1. AlBN2 (P3m1, no. 156), [0001] axis strained uniaxially by -1.2%: PBE0@PBE theoretical band gap 6.33 eV
2. Sc2InAlN4 (Pmmm, no. 47): GW (G0W0@PBE) theoretical band gap 1.91 eV
3. naquite (FeSi): GW (G0W0@PBE) (remark: doubtful: the step to a band edge, which was taken from another method's bands, may not hold here) theoretical band gap 0.21 eV; vs lab value: band gap = 0.05 eV (B20 (ε))
4. defect chalcopyrite ZnGa2Te4 (I-4, no. 82): HSE06@PBE theoretical band gap 1.58 eV; vs lab value: band gap = 1.35 eV (defect chalcopyrite, 298 K, structure uncertain)
5. MgAgZnSn (F-43m, no. 216): DFT (PBE) theoretical band gap 0.00 eV
6. InAs (Immm, no. 71), using the InSb cell parameters: DFT (PBEsol) theoretical band gap 0.00 eV; vs lab value: unstrained InAs (zincblende, F-43m): band gap = 0.35 eV (298 K, direct)
7. ordered Sn0.5Ge0.5O2 (P2/c, no. 13): GW (G0W0@PBE) theoretical band gap 3.37 eV
8. SnGe2O6 (C2, no. 5), -2.4% (001) biaxial strain: HSE06@PBE theoretical band gap 4.46 eV
9. BN (P-6m2, no. 187), +1% (0001) biaxial strain: GW (G0W0@PBE) theoretical band gap 5.71 eV; vs lab value: unstrained BN (P-6m2): optical gap = 6.04 eV (deep-UV cryogenic micro-photoluminescence of the exciton)
10. Ta2CrC3 (Immm, no. 71), +2% (001) biaxial strain: DFT (LDA) theoretical band gap 0.00 eV
11. Ru2FeV (Fm-3m): DFT (PBE) theoretical band gap 0.00 eV
12. TaWCo4 (F-43m, no. 216), ↑↓↑↓ spin stacking of (001) planes: DFT (LDA) theoretical band gap 0.00 eV
13. ScZrGa2 (Pmmm, no. 47), -1% (001) biaxial strain: DFT (PBEsol) theoretical band gap 0.00 eV
14. Ge2SnSiO8 (P1, no. 1), -1.5% (001) biaxial strain: DFT (PBEsol) theoretical band gap 3.32 eV
15. ScGe2SbTe5 (P3m1, no. 156), -0.5% (0001) biaxial strain: DFT (r2SCAN) theoretical band gap 0.35 eV
16. monoclinic ZrO2 (P21/c, no. 14): HSE06@PBE theoretical band gap 5.56 eV; vs lab value: band gap = 5.83 eV (monoclinic, direct)